Simulation summary

| crystal | space group | system | method | remark | result | lab value |
|---|---|---|---|---|---|---|
| Ni5Si2 | Cccm | - | GGA-PBEsol | - | density of states within about 0.4 eV of the Fermi energy 0.606 states/eV per atom; Hill shear modulus 52.03 GPa; E_VRH 144.8 GPa; Poisson's ratio (Hill) 0.391; longitudinal wave velocity of the polycrystalline aggregate 6.152 km/s; transverse acoustic velocity vT in polycrystalline form 2.600 km/s | - |
| cubic ordered In0.25Ga0.75P | Pm-3m, #221 | - | BEEF-vdW | - | density of states within about 0.4 eV of the Fermi energy 0.487 states/eV per atom | - |
| rhombohedral Ti2RhC | R-3m, #166 | - | HSE | - | density of states within about 0.4 eV of the Fermi energy 0.477 states/eV per atom | - |
| tetragonal Zr4Ru5Ga | P4/mmm, #123 | neutral Ru monovacancy (V(Ru)) (site 3 of 3), 40-atom cell | r²SCAN | - | density of states within about 0.4 eV of the Fermi energy 0.274 states/eV per atom | - |
| half-Heusler TiNiSb | - | - | r2SCAN+SOC | - | density of states within about 0.4 eV of the Fermi energy 1.140 states/eV per atom | - |
| orthorhombic ordered Ta0.5Nb0.5W3 | Pmmm, #47 | - | HSE | - | density of states within about 0.4 eV of the Fermi energy 0.343 states/eV per atom | - |
| Mn2AlB2 MAB phase | Cmmm | Ga substituting for B, 1 in 10 | SCAN+rVV10 | - | density of states within about 0.4 eV of the Fermi energy 0.445 states/eV per atom; spin polarization near the Fermi level -49.51 %; net spin magnetic moment per cell 26.4 μB; max. atomic spin moment ms 2.994 μB | - |
| rhombohedral Nb2WMo4 | R3m, #160 | Cr substitutional on Mo (Cr(Mo)) (next to 4 Mo and 4 Nb), 1 in 16 | GGA-PBEsol | - | density of states within about 0.4 eV of the Fermi energy 0.526 states/eV per atom | - |
| magnesiocoulsonite (MgV2O4) | - | - | optB88-vdW | not the ground state | density of states within about 0.4 eV of the Fermi energy 0.607 states/eV per atom; spin polarization near the Fermi level 85.13 %; max. atomic spin moment ms 1.802 μB | ordered moment 0.47 μB (for V, the component along c, at a low temperature, by neutron diffraction, on a single crystal) |
| tetragonal Ca2Au4AgGa3 | P-4m2, #115 | neutral Ca monovacancy (V(Ca)), 30-atom cell | HSE | doubtful | density of states within about 0.4 eV of the Fermi energy 0.334 states/eV per atom | - |
| Fe3PtNi4 | R-3m | neutral Fe-on-Pt antisite, 32-atom cell | GGA-PBEsol | - | density of states within about 0.4 eV of the Fermi energy 1.077 states/eV per atom; spin polarization near the Fermi level -51.00 %; net spin magnetic moment per cell 45.12 μB; max. atomic spin moment ms 2.651 μB | - |
| Pd4Cu3InSn | Cm | - | HSEsol | - | density of states within about 0.4 eV of the Fermi energy 0.249 states/eV per atom; formation energy referenced to the C2/m phases of Pd4Cu3Sn2 and Pd4Cu3In2 -3.018 meV atom⁻¹ | - |
| monoclinic CoCrP2 | P21/m, #11 | Fe substitutional on Co (Fe(Co)), 12.5% Fe | GGA-PBEsol | - | density of states within about 0.4 eV of the Fermi energy 0.681 states/eV per atom | - |
| cubic Pd2AuBi | Fm-3m, #225 | - | GGA-PBEsol | - | density of states within about 0.4 eV of the Fermi energy 0.370 states/eV per atom | - |
| InBi2Te4 | R-3m | - | SCAN | - | density of states within about 0.4 eV of the Fermi energy 0.328 states/eV per atom | - |
| monoclinic Zr2Ti5NiSi8 | Pm, #6 | neutral Ti-on-Si antisite (Ti(Si)) (site 8 of 8), 32-atom cell | HSE | - | density of states within about 0.4 eV of the Fermi energy 0.435 states/eV per atom | - |
| tetragonal MgLa2InN | P4/mmm, #123 | neutral Mg monovacancy (V(Mg)), 30-atom cell | GGA-PBEsol | - | density of states within about 0.4 eV of the Fermi energy 0.568 states/eV per atom | - |
| cubic Mg3Ni2Ga | Fd-3m, #227 | neutral C in an interstitial position (C(i)), 24-atom cell | mTASK | - | density of states within about 0.4 eV of the Fermi energy 0.373 states/eV per atom | - |
| triclinic Sr3Zn3Al | P-1, #2 | - | rev-vdW-DF2 | - | density of states within about 0.4 eV of the Fermi energy 0.711 states/eV per atom | - |
| trigonal Ti2Si | P31m, #157 | - | GGA-PBEsol | - | density of states within about 0.4 eV of the Fermi energy 0.720 states/eV per atom | - |
| tetragonal Ba2LaCo2TaO8 | P4/mmm, #123 | neutral Ba monovacancy (V(Ba)), 28-atom cell | HSE | doubtful: the run may have ended in a false, metastable or unconverged electronic or spin state | density of states within about 0.4 eV of the Fermi energy 0.077 states/eV per atom; spin polarization near the Fermi level -46.55 %; net spin magnetic moment per cell 12.73 μB; max. atomic spin moment ms 2.974 μB | - |
| tetragonal YRh2As2 | P4/nmm, #129 | neutral Rh self-interstitial (Rh(i)), 30-atom cell | GGA-PBEsol | - | density of states within about 0.4 eV of the Fermi energy 0.525 states/eV per atom | - |
| tetragonal Pt3Al | P4/mbm, #127 | Sn substitutional on Pt (Sn(Pt)) (site 3 of 3), 1 in 24 | GGA-PBEsol | - | density of states within about 0.4 eV of the Fermi energy 0.413 states/eV per atom | - |
| cubic Mn2FeAl | Fm-3m, #225 | - | LDA | not the ground state | density of states within about 0.4 eV of the Fermi energy 1.231 states/eV per atom; spin polarization near the Fermi level 20.38 %; max. atomic spin moment ms 2.307 μB | - |